Calculated properties

- Hg2CdZnSe4 (I-4), temperature: 300: r2SCAN+rVV10 κL along c at 300 K (r2SCAN-BTE) 0.56 W/m·K
- Al4Rh2O9 (C2/m): Boltzmann equation in r2SCAN wave-like tunneling fraction of the lattice thermal conductivity at 300 K from the Boltzmann transport equation with r2SCAN 2.25 %, ratio of κL in the most conductive direction to that in the least conductive at 300 K (Boltzmann transport, r²SCAN) 3.13, lattice thermal conductivity along the least conductive direction at 300 K (BTE, r2SCAN) 13.91 W/m·K, mean fractional phonon linewidth at T = 300 K from r²SCAN Boltzmann transport calculations 0.69 %, r²SCAN-calculated mean κph at 300 K 25.2 W/m·K
- 6R-CaSi2 (R-3m): r2SCAN intrinsic resistivity at 300 K 26.8 μΩ cm [experiment: resistivity = 63 μΩ cm (6-layer polytype, single crystal, 295 K)]
- Mn4FeGe3 (P-31m): r2SCAN maximum atomic magnetic moment μ_max 3.45 μ_B, μ_0M_s 1.58 T, Fermi-level spin polarization magnitude 15 %, energy change from FM to the most stable non-FM ordering 90 meV per magnetic atom [experiment: Mn0.8Fe0.2Ge0.6 (alloy, P63/mcm): saturation moment per atom = 1.469 μB (saturation moment per metal atom)]
- MgMn(CO3)2 (R-3): r2SCAN+U maximum atomic magnetic moment μ_max 4.32 μ_B, μ_0M_s 0.00 T, energy change from FM to the most stable non-FM ordering -1 meV per magnetic atom
- NaNO (P2_1/c): the Bethe-Salpeter equation (on r2SCAN's bands) lowest singlet exciton binding energy from the Bethe–Salpeter equation 3.177 eV, E(S1) − E(T1) 1124.2 meV, oscillator strength f of the lowest-energy bright exciton, maximized over light polarization 0.5 per nm³, total oscillator strength f_tot of the first bright exciton 0.15 per nm³, offset above S1 of the lowest singlet exciton that is not optically dark 240 meV, energy offset ΔE of the lowest optically bright exciton from the lowest singlet state 240 meV
- Sr3BiF4 (P4/mmm), (102) surface: r2SCAN surface energy 0.50 J/m^2
- InGa7N8 (Cm): r2SCAN modulus of rigidity 102 GPa, E 260 GPa
- KAl2GeAs(01-12) (P-3m1): r2SCAN+rVV10 surface energy 0.54 J/m^2
- ThMn2Ge2 (I4/mmm): r2SCAN total magnetic moment per atom 0.00 μB per atom
- FeCo4Ir (P4/mmm): r2SCAN ΔHf -0.05 eV/atom
- Ca6NbO8 (Cmmm), gap: G0W0, wavelength: 589, thickness: 500: r2SCAN theoretical Kane energy EP of the lowest direct interband transition 0.00 eV
- Ho3AsSeS (P3m1): r2SCAN+rVV10 (remark: 4f moments left out) total magnetic moment per atom 0.00 μB per atom
- Sr6Ca2YO9 (P-31m), spin-orbit: if heavy: phonons alone in r2SCAN, at 300 K phonon-limited electrical resistivity at 300 K 33.07 μΩ cm, conduction-electron mean free path at 300 K calculated with r2SCAN plus any correction for spin-orbit interaction 12.0 nm
- SrAg2Si2(112) (I4/mmm): r2SCAN electron work function 3.92 eV
- BaTeF6 (P2_1/m): r2SCAN ΔHf -3.00 eV/atom